Simulation summary

Formula; Space group; Case; Method; Average volume per atom [Å³/atom]; measured
Ba2As; Fm-3m; -; rev-vdW-DF2; 39.4; Ba2As (I4/mmm): volume = 38.07 Å³/atom (diffraction)
PbSnSe2; #59; -; PBEsol; 27.2; -
MgCd2SeTe2; C2; -; PBEsol0+SOC; 27.9; -
RbFeO6Cl; #149; -; MACE-MPA-0 (machine-learned potential); 16.1; -
Ba3SrTaNbO9; #156; -; AM05; 15.6; -
Sr2STe; P4/mmm; -; HSE06; 32.9; -
PbSi4C4Sn; #156; -; HSE06; 14.5; -
LiNO2; #38; -; MACE-MPA-0 (machine-learned potential); 12.1; -
hexagonal LiO; P63/mmc; -1% uniaxial strain along [11-20]; WC; 8.1; unstrained LiO (P63/mmc): volume = 8.37 Å³/atom (diffraction)
W3Ta; #166; -; PET-OMat-S (machine-learned potential); 16.6; -
ordered Cd0.4Hg0.4Zn0.2S; #160; +0.75% biaxial strain in the (0001) plane; r²SCAN+D4; 24.4; -
ordered Mg0.5Zn0.5Se; #166; -2.4% biaxial strain in the (10-10) plane; PBEsol; 18.8; -
fct CoPt; -; -; SevenNet-l3i5 (machine-learned potential); 13.6; volume = 13.34 Å³/atom (diffraction)
SiSO; I212121; -; WC; 18.0; -
WNi6In; #123; -; LDA; 11.7; -
Na2PbS2; P-3m1; -; LDA; 23.0; -
CrAs2; #187; -; SCAN; 16.8; -
PdNiIn3; #156; -; TM; 18.5; -
CaSb2; Cmcm; -; PET-OMAD-S (machine-learned potential); 27.0; -
HfNb3C4; #221; -; SevenNet-0 (machine-learned potential); 11.7; -
HfSb2; #140; -; r2SCAN; 23.9; HfSb2 (Pnnm): volume = 24.00 Å³/atom (diffraction)
CaAu2AgZn2; P-3m1; -2% biaxial strain in the (0001) plane; BEEF-vdW; 20.1; -
Pd5Mn; #65; -; HSE06; 15.0; -
MgBe3Se4; #215; -; r2SCAN; 19.4; -
stannite-type Cu2FeGeSe4; -; -; r2SCAN; 21.6; -
Cs3H2F; #71; -; LDA; 26.7; -
CoNiB2; Amm2; at 8 GPa; HSE06; 7.5; -
ordered Hg0.25Zn0.75Te; #38; -; HSE06; 30.5; -
AlB3N4; #115; +2.4% biaxial strain in the (001) plane; PBEsol; 7.1; -
ordered In0.8Al0.2Sb0.6P0.4; #8; -; PET-OMAD-S (machine-learned potential); 29.4; -
CaCdOS; #186; -; r2SCAN; 19.5; -
HfPdNiGa; #216; -; r²SCAN+rVV10; 14.9; -